Calculated properties

HSE predicts that BaI2 (space group R3m) has a calculated band gap of 3.88 eV. HSE predicts that Rb2(N3)I (space group I4/mmm) has a calculated band gap of 5.64 eV. HSE gives Zn4Ge3Mo3O16 (space group Pmc2_1) a calculated band gap of 3.08 eV. r²SCAN+rVV10 predicts that Na4H2Cl (space group R-3m) has a calculated band gap of 0.00 eV. GW (G0W0@r²SCAN) predicts that RbZnSb3O6 (space group P3) has a calculated band gap of 3.64 eV. HSE predicts that Ag2ZnGeSe4 (space group I-4) has a calculated band gap of 1.28 eV. HSE predicts that Ca2PbMoO6 (space group R3) has a calculated band gap of 3.03 eV. HSE gives Mn2ZnAs2 (space group P2/m) a calculated band gap of 0.68 eV. r²SCAN+rVV10 predicts that ZnInSbTe (space group Pmn2_1) has a calculated band gap of 0.73 eV. HSE gives zinc-blende CoO (space group F-43m) a calculated band gap of 2.38 eV. HSE gives KIn(OH)4 (space group I-4) a calculated band gap of 5.00 eV. HSE predicts that Pb2Ti3O8 (space group C2/m) has a calculated band gap of 2.81 eV. r²SCAN+rVV10 predicts that K2Ge3O7 (space group P-421m) has a calculated band gap of 3.44 eV. r²SCAN+rVV10 gives Ta2BS2 (space group P-3m1) a calculated band gap of 0.00 eV. GW (G0W0@r²SCAN) gives LiMg2TcN4 (space group Pmn2_1) (start: r²SCAN) a calculated band gap of 3.74 eV. r²SCAN gives BaTiS3 (barium titanium trisulfide) (space group P6_3mc) a calculated band gap of 0.25 eV. In the lab, BaTiS3 (hexagonal room-temperature phase, P63cm) shows a band gap of 0.3 eV (300 K, scanning tunnelling spectroscopy). HSE gives MgZnSbN3 (space group Cm) a calculated band gap of 1.47 eV. DD-r²SCANH with spin-orbit coupling predicts that LaNbO4 (lanthanum orthoniobate) (space group P2_1) has a calculated band gap of 5.12 eV. Experimentally, LaNbO4 (monoclinic fergusonite, C2/c) has a band gap of 4.35 eV (powder, UV-vis diffuse reflectance). HSE gives RhPS4 (space group C2/m) a calculated band gap of 1.99 eV. GW (G0W0@r²SCAN) predicts that SrMgH2F2 (space group Cmc2_1) (start: r²SCAN) has a calculated band gap of 6.66 eV. HSE predicts that La4Ge3S12 (space group R3c) has a calculated band gap of 3.00 eV. r²SCAN+rVV10 gives Ni2HfTe2 (space group P-3m1) a calculated band gap of 0.00 eV. GGA-PBEsol predicts that KZn(SO4)Cl (space group P4/n) has a calculated band gap of 4.56 eV. HSE gives Cs2AgSbI6 (space group Fm-3m) a calculated band gap of 0.85 eV. r²SCAN predicts that ordered Mg0.5Zn0.5O (space group R-3m) has a calculated band gap of 3.38 eV. In the lab, Mg0.5Zn0.5O (alloy) shows a band gap of 4.5 eV (film). HSE gives Tl2Ti2O5 (space group C2/m) a calculated band gap of 3.32 eV. HSE gives α-antimony(III) bromide a calculated band gap of 3.79 eV. r²SCAN gives FeRhIr4 (space group C2/m) a calculated band gap of 0.00 eV. r²SCAN gives ordered GeAs0.5P1.5 (space group Pnma) a calculated band gap of 1.25 eV. HSE predicts that LiBeB4N5 (space group C2/c) has a calculated band gap of 5.17 eV. r²SCAN gives CsTlI3 (space group Cm) a calculated band gap of 0.00 eV. HSE predicts that Lu2(CN2)3 (lutetium carbodiimide) (space group C2/m) has a calculated band gap of 4.77 eV.